Formula & Symmetry & Functional & Volume [Å³ per atom] & measured \\
\hline
rock-salt PbSe & Fm-3m & GGA-PBE & 30.0 & volume = 28.45 Å³/atom (120 K, diffraction) \\
Si$_{8}$GeC$_{5}$Sn$_{2}$ & P3m1 & GFN1-xTB (tight binding) & 14.7 & - \\
Ge$_{2}$STe & Cm & GGA-PBEsol & 22.6 & - \\
InGaAsSb & R3m & GGA-PBE & 30.0 & - \\
RuPd$_{2}$NiSi$_{8}$ & Cm & GGA-PBE & 15.4 & - \\
AlGaAsSb & Pm & PET-MAD-S 1.6 (machine-learned potential) & 26.0 & - \\
NaLiAsPN4 & I-4 & GGA-PBEsol & 10.9 & - \\
Al$_{3}$GaP$_{4}$ & Pm & r²SCAN & 20.5 & - \\